Q: What does PBE give for K2MnPI (Ima2) (+2% biaxial strain in the (100) plane) (remark: not the ground state)?
A: The a-axis length is 6.615 Å, the lattice parameter b is 7.763 Å, the cell parameter along the c axis is 13.80 Å, the volumetric mass density is 2.727 g/cc, the ⟨d_NN⟩ is 2.951 Å and the minimum distance from P to its nearest neighbors is 2.370 Å.

Q: What does LDA give for tetragonal NbAl (P4/mmm)?
A: The electronic density of states near the Fermi level (within about 0.2 eV) is 0.543 states/eV per atom and the average Fermi velocity is 5.149 10⁵ m/s.

Q: What does PBEsol give for MgCdSn2P4 (I-4) (+2% biaxial strain in the (001) plane)?
A: The a-axis length is 6.007 Å, the cell parameter along the c axis is 11.22 Å, the volumetric mass density is 4.086 g/cc, the ⟨d_NN⟩ is 2.534 Å, the minimum distance from Cd to its nearest neighbors is 2.578 Å and the maximum distance from Cd to its first-shell neighbors is 2.578 Å.

Q: What does PET-MAD-S 1.6 (machine-learned potential) give for triclinic V4AgLuO12 (P-1)?
A: The average volume per atom is 14.9 A^3/atom.

Q: What does LDA give for orthorhombic Bi2Se3 (bismuth selenide) (Pnma) ((010) biaxial strain, ε = -1.5%)?
A: The directionally averaged hole effective mass (harmonic mean) is 0.324 m0, the strain-induced change in total energy is 2.381 meV per atom and the mean biaxial stress (tension positive) is -0.960 GPa.
In experiments on unstrained Bi2Se3 (R-3m), the hole mass is 0.12 m_e.

Q: What does r2SCAN give for CaAu2O4 (I41/a)?
A: The average volume per atom is 13.1 A^3/atom.
As measured, it has a volume of 12.86 Å³/atom (diffraction).

Task: estimate the r2SCAN result for CrB-type molybdenum monoboride (pressurized to 5 GPa).
Answer: electronic density of states near the Fermi level (within about 0.2 eV) 0.410 states/eV per atom, average Fermi velocity 6.208 10⁵ m/s and T_m 2867 K
Experimentally, MoB (β, orthorhombic, Cmcm) at ambient pressure has a melting point of 2600 °C.

Q: What does PBEsol give for a sheet of WSe2?
A: The ⟨d_NN⟩ is 2.535 Å, the out-of-plane distance between the outermost atoms is 3.763 Å, the a-axis length is 3.252 Å, the lattice parameter b is 5.883 Å and the avg. NN distance at the Se site (3 neighbors) is 2.560 Å.

Task: estimate the r2SCAN result for Tl3CrO3 (I-43m).
Answer: calculated E_CBM − E_VBM over the mesh k-points only (may exceed the true E_g, taken as 0 if below 0.1 eV) 1.24 eV

Task: estimate the HSE03 result for a two-dimensional structure of MoSSe.
Answer: conduction band minimum below the vacuum level 3.90 eV

Q: What does PBEsol give for hexagonal NbKSe2 (P63/mmc) ((0001) biaxial strain, ε = -1%)?
A: The calculated band gap E_g is 0.75 eV.

Q: What does rev-vdW-DF2 give for CrSBr (Pmmn) (at 4 GPa) (remark: without LO-TO splitting)?
A: The ω_max(Γ) is 372 cm⁻¹.
Experiment gives CrSBr (orthorhombic layered, Pmmn) at ambient pressure a highest zone-centre phonon of 367.5 cm⁻¹ (single crystal, Raman scattering).

Task: estimate the PBE result for Cd4Mn2Se3Te3 (Pm) (-2.4% biaxial strain in the (001) plane).
Answer: a-axis length 7.558 Å, lattice parameter b 4.377 Å, cell parameter along the c axis 11.11 Å, volumetric mass density 5.328 g/cc, ⟨d_NN⟩ 2.655 Å and minimum distance from Te to its nearest neighbors 2.710 Å

Task: estimate the PBE+D3(BJ) result for trigonal SnZrSe4 (P-3m1) ((0001) biaxial strain, ε = +2%).
Answer: average volume per atom 25.6 A^3/atom

Q: What does optB86b-vdW give for monoclinic Mo2HfN3 (C2/m) (remark: doubtful: it includes the strain energy of another functional's geometry)?
A: The ΔE_f is -0.95 eV/atom.

Task: estimate the PBE result for orthorhombic HfTiSi2 (Pmmm) (remark: doubtful: it includes the strain energy of another functional's geometry).
Answer: ΔE_f -0.47 eV/atom

Task: estimate the PBE result for FeCoSi6P6 (P21).
Answer: largest local spin magnetic moment μ_spin 0.790 Bohr magnetons

Task: estimate the r2SCAN result for scheelite-type AgTcO4 (I41/a) (+3% uniaxial strain along [001]) (remark: doubtful).
Answer: directionally averaged hole effective mass (harmonic mean) 2.107 m0

Task: estimate the PBE result for monoclinic BiSbTe3 (C2).
Answer: average volume per atom 35.7 A^3/atom

Q: What does LDA give for CoPdSi4 (R-3m)?
A: The electronic density of states near the Fermi level (within about 0.4 eV) is 0.243 states/eV per atom.

Task: estimate the PBE+D3 result for orthorhombic Al5NP4 (Imm2) (-0.8% uniaxial strain parallel to [010]).
Answer: conduction-band effective mass 0.43 m0

Q: What does PBE+D3(BJ) give for γ-indium monoselenide (R3m)?
A: The average volume per atom is 29.3 A^3/atom.

Task: estimate the PBEsol result for cubic BiAgLi2 (Fm-3m).
Answer: volumetric mass density 7.568 g/cc, ⟨d_NN⟩ 2.867 Å, a-axis length 6.621 Å and avg. NN distance at the Bi site (8 neighbors) 2.867 Å

Q: What does PBE give for RuFe (Cmmm)?
A: The average volume per atom is 13.3 A^3/atom.

Q: What does PBE+D3(BJ) give for orthorhombic H2HgSnO4 (Pmc21)?
A: The calculated lowest direct bandgap is 0.375 eV.

Q: What does PBEsol give for hexagonal Mo3MnP4 (P-6m2)?
A: The magnetic moment per atom is 0.07 μB per atom.

Task: estimate the PBE result for tetragonal Li2ClF (P4/mmm) (-1.5% uniaxial strain parallel to [100]).
Answer: cell parameter along the c axis 4.662 Å, volumetric mass density 2.170 g/cc, ⟨d_NN⟩ 2.331 Å, minimum distance from Li to its nearest neighbors 2.331 Å, maximum distance from Li to its first-shell neighbors 2.368 Å and mean transverse normal strain 0.269 %

Q: What does LDA give for Li2AgAl (F-43m) (on the lattice of Li2AgSn)?
A: The calculated band gap E_g is 0.00 eV.

Task: estimate the PET-OMat-S (machine-learned potential) result for Zn3WS6 (Fm-3m).
Answer: lowest zone-center optical phonon frequency (negative if imaginary) -203.2 cm⁻¹

Q: What does GLLB-SC give for SiMoN2Br4 (Amm2)?
A: The calculated band gap E_g is 2.80 eV.

Task: estimate the HSEsol result for monoclinic In3ScY2N6 (C2) (+0.8% uniaxial strain parallel to [001]).
Answer: calculated lowest direct bandgap 2.296 eV

Q: What does MACE-MPA-0 (machine-learned potential) give for tetragonal Te2MoO9 (P4/mmm) (pressurized to 7.5 GPa)?
A: The average volume per atom is 13.5 A^3/atom.